Mo₃TlN (Pm3̄m, #221) by DFT-r2SCAN => density of states N(E) averaged over approximately E_F ± 0.2 eV 0.577 states/eV per atom, Hill-averaged shear modulus G_H 123.5 GPa, Young's modulus E in the Hill approximation 317.2 GPa, second-order elastic constant C11 467.6 GPa, second-order elastic constant C12 133.1 GPa, second-order elastic constant C44 100.7 GPa
Li5SbO5 (C2/m), +3% uniaxial strain along [001], other dimensions held by DFT-PBE => calculated energy band gap 2.3 eV
GeSb₂Te₄, 2D form by DFT (LDA) (remark: doubtful) => CBM depth below vacuum 4.4 eV
MoReS₂Se₂, 2D form, biaxial strain ε_∥ = +1.5% by DFT-PBE => average nearest-neighbor distance 2.441 Å, separation of the outermost nuclei along the surface normal 3.355 Å, shortest bond length from Re to its first coordination sphere 2.376 Å, longest Re–neighbour distance in the first coordination sphere 2.551 Å
C₂Si (Imm2, #44) by HSE06@PBE => calculated minimum direct band gap 2.809 eV
K₂OsMoO₆ (P4/mmm, #123) by PET-OMat-S (machine-learned potential) => incompressibility 174 GPa
CsLuScCAs (P4₂mc, #105) by PET-OMat-S (machine-learned potential) => Hill-averaged shear modulus G_H 11.57 GPa, Young's modulus E in the Hill approximation 30.32 GPa, highest Γ-point phonon frequency of the simulation cell 438.5 cm^-1, energy relative to the P4mm ordering 1.130 meV per atom, ν_VRH 0.310
fcc Ir (Fm3̄m, #225) by DFT-PBEsol => atomic volume 14 Å^3/atom [measured: volume 14.15 Å³/atom (diffraction)]